## lillianite Bi2Pb3S6
r²SCAN+D3 results
formation energy: -0.57 eV per atom

## Mn2SiO4 (Pnma)
revPBE results
formation energy: -1.87 eV per atom
experiment: formation enthalpy -1730.5 kJ/mol (298 K)

## tetragonal manganese(II,III) oxide (I41/amd, No. 141)
DFT-PBEsol results
remark: the highest polar mode's
TO phonon at Γ: 569 cm⁻¹

## rock-salt samarium monotelluride (Fm-3m, No. 225), valence configuration includes 4f
revPBE results
volume: 35.6 Å³ per atom

## hexagonal Ti5Ge3 (P63/mcm, No. 193)
vdW-DF2 results
lattice constant a: 7.716 Å
lattice constant c: 5.326 Å
experiment: a = 7.537, c = 5.223 Å (Mn5Si3 type, X-ray diffraction)

## ReSi (P213)
HSE06+D3 results
lattice constant a: 4.702 Å
experiment: a = 4.775 Å (powder)

## Tl2SnS3 (C2/m)
HSEsol results
volume: 27.0 Å³ per atom
experiment: volume 27.15 Å³/atom (diffraction)

## K4Ge(P2S6)2 (C2/c)
revPBE+D3 results
formation energy: -0.72 eV per atom

## C15 V2Ta (Fd-3m, No. 227)
RPBE results
spin moment of Ta: 0.00 μB
spin moment of V: 0.00 μB

## B2 IrZr
rVV10 results
formation energy: -0.80 eV per atom

## tetragonal zirconium silicon sulfide (P4/nmm, No. 129)
optB86b-vdW results
lattice constant a: 3.548 Å
lattice constant c: 8.079 Å
experiment: a = 3.544 Å (tetragonal)

## tetragonal potassium azide (I4/mcm, No. 140)
revPBE results
computed band gap: 4.20 eV

## ErPO4 (I41/amd)
rVV10 results
remark: without LO-TO splitting
highest zone-center phonon: 998 cm⁻¹
experiment: highest zone-centre phonon 1060 cm⁻¹ (single crystal, 295 K, polarised Raman scattering)

## chalcopyrite copper gallium sulfide (I-42d, No. 122)
PBE0 results
volume: 18.9 Å³ per atom
experiment: volume 18.75 Å³/atom (diffraction)

## double perovskite Cs2NaFeCl6 (Fm-3m)
BLYP results
remark: the highest polar mode's
TO phonon at Γ: 199 cm⁻¹

## tetragonal bismuth oxyiodide
MS2 results
remark: without LO-TO splitting
highest zone-center phonon: 448 cm⁻¹

## monoclinic bismuth iron molybdate
RPBE results
lattice constant a: 17.281 Å
lattice constant b: 12.267 Å
lattice constant c: 5.414 Å
cell angle β: 107.47 degrees

## half-Heusler NiHoSb
HSE06, corrected for spin-orbit coupling results
remark: 4f levels left out
computed band gap: 0.42 eV
experiment: band gap 0.15 eV (thermal activation gap)

## orthorhombic NiLa3 (Pnma, No. 62)
BEEF-vdW, with its ensemble's spread results
formation energy: -0.20 eV per atom
experiment: formation enthalpy -52.1 kJ/mol, or -0.135 eV/atom

## zircon-type YAsO4 (I41/amd), on the r2SCAN structure
QSGW with the vertex results
computed band gap: 7.93 eV

## Fe2MnSi (Fm-3m)
r²SCANh results
formation energy: 0.01 eV per atom

## tetragonal AgLaSb2 (P4/nmm, No. 129)
r²SCAN+D4 results
formation energy: -0.86 eV per atom

## C15 YFe2 (Fd-3m)
DFT-HSE06 results
lattice constant a: 7.549 Å
experiment: a = 7.363 Å

## chalcopyrite zinc tin arsenide (I-42d, No. 122)
HSEsol results
isotropic shear modulus: 36.9 GPa
isotropic Young's modulus: 93.3 GPa
isotropic Poisson's ratio: 0.265
elastic constant C11: 98.2 GPa
elastic constant C12: 49.8 GPa
elastic constant C13: 49.7 GPa
experiment: Young's modulus 98 GPa